First-principles data

| Crystal | Space group | System | Method | Calculated band gap [eV] | experiment |
|---|---|---|---|---|---|
| A15 Nb3Al | - | - | TPSS | 0.00 | band gap = 0 eV (a metal, no gap) |
| ScBi2AlO6 | R3 | - | HSEsol | 4.07 | - |
| ordered W0.5Mo0.5TeSe | - | nanosheet | PBEsol | 0.00 | - |
| NbSe2 | P63/mmc | nanosheet, 3L | PBE | 0.00 | bulk NbSe2 (P63/mmc): band gap = 0 eV (a metal, no gap) |